MoCSi (I4mm, No. 107), biaxially strained by +1% in the (001) plane
functional: DFT-r2SCAN
DOS within ~0.2 eV of EF: 0.677 states/eV per atom
average band velocity magnitude at EF: 4.400 10⁵ m/s

Cr-Re compound Cr3Re (P4/mmm, No. 123)
functional: DFT-PBEsol
volume: 12 Å³ per atom

Na3SbAs2Cl2 (Fmm2, No. 42)
functional: WC
DOS within ~0.2 eV of EF: 0.377 states/eV per atom

A-type yttrium oxide, biaxially strained by -0.5% in the (0001) plane
functional: DFT-PBE
cell length a: 3.650 Å
lattice constant c: 5.929 Å
crystal density: 5.483 g/cm3
mean nearest-neighbour distance: 2.272 Å
minimum first-shell distance around Y: 2.196 Å
maximum first-shell bond length around yttrium: 2.575 Å
measured: unstrained Y2O3 (cubic, Ia-3): density 5.03 g/cm³ (X-ray density)

indium aluminum nitride (InAl2N3) (Cm, No. 8), biaxially strained by -0.8% in the (100) plane
functional: DFT-PBE
maximum first-shell bond length around aluminum: 1.979 Å
out-of-plane strain normal to (100): 0.618 %

Al4P3As (Amm2)
functional: DFT-PBE
remark: without LO-TO splitting
highest Γ-point phonon frequency: 418 1/cm

CdIn2SiO6 (P-6m2, No. 187)
functional: DFT-PBE
crystal density: 5.805 g/cm3
mean nearest-neighbour distance: 1.959 Å
cell length a: 3.494 Å
lattice constant c: 12.61 Å
⟨dNN⟩ (Si site, 5-fold coordination): 1.872 Å

Fe2BiAsO6 (R3), spins alternating (10-11) planes
functional: DFT-PBEsol
volume: 12 Å³ per atom

Ta2Nb2C3Si (R3m, No. 160)
functional: DFT-PBE
DOS within ~0.2 eV of EF: 0.521 states/eV per atom

tantalum niobium nitride (Ta2NbN3) (Imm2, No. 44)
functional: PET-MAD-S 1.6 (machine-learned potential)
E_form: -1.4 eV/atom

MgAl2As2 (R-3m)
functional: PET-MAD-S 1.6 (machine-learned potential)
Voigt–Reuss–Hill shear modulus: 34.27 GPa
Hill-averaged Young's modulus: 87.62 GPa
elastic constant C11: 120.5 GPa
elastic constant C12: 39.56 GPa
elastic constant C13: 39.30 GPa
elastic constant C33: 115.6 GPa

tin zinc oxide (Sn5ZnO6) (P4mm, No. 99)
functional: r2SCAN+D3(BJ)
E_form: -1.4 eV/atom

scandium gallium aluminum oxide (ScGaAl2O6) (Cm, No. 8), with the lattice vectors of GdGaAl2O6
functional: HSE06+D3(BJ)
calculated bandgap energy: 4.8 eV

titanium dioxide (TiO2) (P6422, No. 181), biaxially strained by -2% in the (0001) plane
functional: DFT-PBEsol
E(ε) − E(0): 3.479 meV per atom
average of the two in-plane principal stresses (tension taken as positive): -1.359 GPa

B2 TaRu
functional: PET-OMat-S (machine-learned potential)
remark: without LO-TO splitting
highest Γ-point phonon frequency: 141 1/cm

GeSi9C2 (Pm), +1% uniaxial strain along [100]
functional: DFT-PBEsol
calculated bandgap energy: 0.0 eV

Li2ZnOSe (P4/mmm, No. 123), [100] axis strained uniaxially by -1.2%
functional: PBE+U
volume: 13 Å³ per atom

dititanium carbide (Ti2C) (Fd-3m, No. 227), biaxially strained by +1.6% in the (110) plane, cell otherwise fixed
functional: DFT (LDA)
DOS within ~0.4 eV of EF: 0.534 states/eV per atom

ordered ScGa0.5Al0.5O3 (P-6m2, No. 187)
functional: SevenNet-l3i5 (machine-learned potential)
Voigt–Reuss–Hill shear modulus: 85.61 GPa
Hill-averaged Young's modulus: 222.7 GPa
elastic constant C11: 287.5 GPa
elastic constant C12: 143.7 GPa
elastic constant C13: 136.8 GPa
elastic constant C33: 267.2 GPa

ordered Mg0.5Zn0.5O (R-3m, No. 166), biaxially strained by +2.4% in the (0001) plane
functional: MACE-MPA-0 (machine-learned potential)
volume: 10 Å³ per atom

Pd-Ni-Sn compound PdNiSn2 (Pmn21, No. 31)
functional: MACE-MPA-0 (machine-learned potential)
bulk modulus: 85 GPa

tungsten chromium oxide (WCrO6) (P4/mmm, No. 123), biaxially strained by -3% in the (001) plane, cell otherwise fixed
functional: DFT-r2SCAN
E(ε) − E(0): 51.44 meV per atom
average of the two in-plane principal stresses (tension taken as positive): -22.77 GPa

B1 magnesium selenide
functional: PBE+D3
volume: 21 Å³ per atom

4H-SiC (P63mc), +1% biaxial strain in the (10-10) plane
functional: SCAN
volume: 11 Å³ per atom
measured: unstrained SiC (R3m): volume 10.35 Å³/atom (diffraction)

ordered Ga0.625Al0.375Se (P3m1, No. 156), biaxially strained by +1% in the (0001) plane
functional: HSE06@PBE
calculated bandgap energy: 1.6 eV

yttrium scandium aluminum nitride (YScAlN3) (P3m1, No. 156)
functional: PET-MAD-S 1.6 (machine-learned potential)
wavenumber of the lowest-lying optical phonon at the Brillouin zone centre (negative if imaginary): 151.2 1/cm

gold scandium hydride (AuScH4) (Cmmm, No. 65)
functional: PBE+D3(BJ)
crystal density: 7.401 g/cm3
mean nearest-neighbour distance: 1.727 Å
cell length a: 4.692 Å
unit cell dimension b: 5.987 Å
lattice constant c: 3.929 Å
⟨dNN⟩ (Sc site, 2-fold coordination): 2.014 Å

iron niobium selenide (FeNbSe4) (P2/m, No. 10)
functional: DFT-r2SCAN
remark: doubtful: it includes the strain energy of another functional's geometry
E_form: -0.5 eV/atom

beryllium copper oxide (BeCu4O6) (R-3m, No. 166)
functional: DFT-PBE
remark: doubtful
magnetic moment per atom: 0.1 Bohr magnetons per atom

manganese cobalt lead germanide (MnCo3PbGe3) (R3, No. 146)
functional: optB88-vdW
remark: doubtful: it includes the strain energy of another functional's geometry
E_form: 0.1 eV/atom

platinum nickel silicide (PtNiSi2) (Pmc21, No. 26), with the lattice vectors of PtPdSi2
functional: DFT-r2SCAN
DOS within ~0.2 eV of EF: 0.289 states/eV per atom

lead titanium tin oxide (Pb2TiSnO6) (Pmm2, No. 25), biaxially strained by -1.5% in the (100) plane
functional: DFT-r2SCAN
calculated bandgap energy: 2.5 eV